First-principles data

formula & space group & system & theory & remark & volume [Å³/atom] & lab value \\
\hline
ordered Sc$_{0.5}$Ga$_{0.5}$N & R$\bar{3}$m, no. 166 & - & PBE & - & 11 & - \\
AgCu$_{2}$Pt & F$\bar{4}$3m, no. 216 & at 6 GPa & PBEsol & - & 13 & - \\
β-silicon nitride & - & -1% biaxial strain in the (10-10) plane & PET-OMat-S+D3(BJ) (machine-learned potential) & - & 10 & unstrained Si3N4 (P63/m): volume = 10.42 Å³/atom (diffraction) \\
Cr$_{5}$Te$_{8}$ & P$\bar{3}$m1, no. 164 & at 0.5 GPa & PBE & - & 25 & - \\
ordered Sn$_{0.25}$Ge$_{0.75}$Te & C2/m, no. 12 & - & PBEsol & - & 27 & - \\
KNbCl6 & F-43m & - & PBE+D3(BJ) & - & 29 & - \\
BiNaTe$_{2}$ & P4/mmm, no. 123 & - & r2SCAN & - & 32 & - \\
MnSe$_{2}$Zn & C2/m, no. 12 & +2% biaxial strain in the (001) plane & PET-OMat-S (machine-learned potential) & - & 20 & - \\
O$_{6}$Pb$_{2}$SnZr & P4/mmm, no. 123 & - & SevenNet-l3i5 (machine-learned potential) & - & 14 & - \\
GeHgSe$_{2}$ & Pmn2$_{1}$, no. 31 & -1.2% biaxial strain in the (001) plane & SCAN & doubtful: it relaxed to a cell whose proportions differ from the given one's by over 8% & 25 & - \\
2H-silicon carbide & P6$_{3}$mc, no. 186 & - & PBEsol & - & 10 & volume = 10.34 Å³/atom (diffraction) \\
Li2CrO3 & Cc & - & PBE & - & 8 & - \\
CaMoO$_{6}$Ti & P312, no. 149 & - & PBE & - & 13 & - \\
ordered In$_{0.25}$Al$_{0.75}$P$_{0.5}$As$_{0.5}$ & Pm, no. 6 & +0.8% biaxial strain in the (001) plane & PBE & - & 24 & - \\
L12 Fe3Pd & Pm-3m & at 3 GPa & PET-OMat-S (machine-learned potential) & - & 13 & Fe3Pd (Pm-3m) at ambient pressure: volume = 13.91 Å³/atom (diffraction) \\
Ba$_{2}$O$_{6}$TaTi & P4/mmm, no. 123 & -3% biaxial strain in the (110) plane & PBEsol & - & 13 & - \\
ordered Si$_{0.5}$Ge$_{0.5}$ & P3m1, no. 156 & - & LDA & - & 21 & - \\
ordered WS$_{0.25}$Se$_{1.5}$Te$_{0.25}$ & Cm, no. 8 & -0.75% biaxial strain in the (100) plane & GFN1-xTB (tight binding) & - & 18 & - \\
BiF$_{6}$Mn & Cmme, no. 67 & - & PBE+U & - & 14 & - \\
C$_{3}$Mo$_{2}$Nb & P$\bar{6}$2m, no. 189 & at 10 GPa & PET-OMat-S (machine-learned potential) & - & 11 & - \\
ordered Hf$_{0.75}$Ti$_{0.25}$N & Pm$\bar{3}$m, no. 221 & - & PET-OMAD-S (machine-learned potential) & - & 11 & - \\
ordered Co$_{3}$P$_{0.5}$As$_{1.5}$ & Cmc2$_{1}$, no. 36 & - & PBE & - & 12 & - \\
magnesium metagermanate & Cm, no. 8 & +0.5% uniaxial strain along [100] & PBEsol & - & 11 & unstrained MgGeO3 (C2/c): volume = 10.88 Å³/atom (293 K, diffraction) \\
SbTe$_{3}$ & R3m, no. 160 & at 8 GPa & PBEsol & - & 26 & - \\
CsLiO & P6$_{3}$/mmc, no. 194 & - & LDA & - & 16 & - \\
AlCuTa$_{2}$ & Pmmm, no. 47 & - & PET-MAD-S 1.6 (machine-learned potential) & - & 16 & - \\
Mg3SSeTe & Imm2, no. 44 & - & PBE & - & 28 & - \\
As$_{2}$Ga$_{7}$Sb$_{5}$ & R3m, no. 160 & - & LDA & - & 26 & - \\
Cs2PbO3 & Cmc21 & at 1 GPa & PBEsol+D3 & - & 21 & - \\
CoNiAl2 & P4/mmm & at 12 GPa & MEAM (force field) & doubtful: it relaxed to a cell whose proportions differ from the given one's by over 8% & 11 & - \\
ordered Zr$_{0.5}$Ti$_{0.5}$Se$_{2}$ & I$\bar{4}$m2, no. 119 & - & GFN1-xTB (tight binding) & - & 23 & Zr0.5Ti0.5Se2 (P2/m): volume = 23.13 Å³/atom (diffraction) \\
perovskite AlCTi$_{3}$ & - & - & r2SCAN & - & 15 & - \\